Simulation summary

crystal; space group; system; method; remark; highest-frequency Γ mode without LO–TO splitting [1/cm]; measured
hexagonal Ag-Al compound AgAl; P6̄m2; -; MACE-MPA-0 (machine-learned potential); without LO-TO splitting; 228; -
tetragonal GeZr₂NbO₈; P4̄m2; -; MACE-MPA-0 (machine-learned potential); without LO-TO splitting; 658; -
monoclinic Be₂Cd₂SeTe₃; C2; -; r2SCAN meta-GGA; without LO-TO splitting; 463; -
cubic Na-In-Pb compound Na₂InPb; F4̄3m; -; GGA-PBE; "doubtful; without LO-TO splitting"; 122; -
tetragonal calcium zinc nitride (Ca₂ZnN₂); I4/mmm; +0.8% equibiaxial strain in (001); GGA-PBEsol; without LO-TO splitting; 683; -
TiSe2O6; P21/c; -; SevenNet-0 (machine-learned potential); without LO-TO splitting; 850; -
rhombohedral BeHg₃S₃Se; R3m; -; PET-OMAD-S (machine-learned potential); without LO-TO splitting; 598; -
rhombohedral titanium chromium oxide (TiCr₃O₆); R3; -; GGA-PBEsol; without LO-TO splitting; 609; -
PdS; P42/mmc; -; GGA-PBEsol; without LO-TO splitting; 410; PdS (tetragonal PdS, P42/m): highest zone-centre phonon = 400.1 cm⁻¹ (ceramic, 10 K, Raman scattering)
monoclinic hafnium tantalum oxide (HfTa₃O₈); C2/m; -; PET-OMat-S (machine-learned potential); without LO-TO splitting; 674; -
orthorhombic Nb-W compound NbW; Cmmm; -; GGA-PBEsol; without LO-TO splitting; 235; -
trigonal ordered Cd₀.₅Hg₀.₅Te; P3m1; pressurized to 4 GPa; MACE-MPA-0+D3(BJ) (machine-learned potential); without LO-TO splitting; 162; -
trigonal copper indium scandium oxide (Cu₂InScO₄); P3̄m1; with the lattice vectors of Cu₂InAlO₄; r2SCAN meta-GGA; without LO-TO splitting; 812; -
HgZn7SeTe7; Pm; -; PET-OMat-S (machine-learned potential); without LO-TO splitting; 190; -
wurtzite GaAs; P63mc; -; PET-MAD-S 1.6 (machine-learned potential); without LO-TO splitting; 260; GaAs (P63mc): highest zone-centre phonon = 267 cm⁻¹ (nanostructure, Raman scattering at room temperature)
rhombohedral sodium bismuth disulfide (NaBiS₂); R3̄m; +1.6% biaxial (0001) strain at constant perpendicular cell length; GGA-PBEsol; without LO-TO splitting; 244; -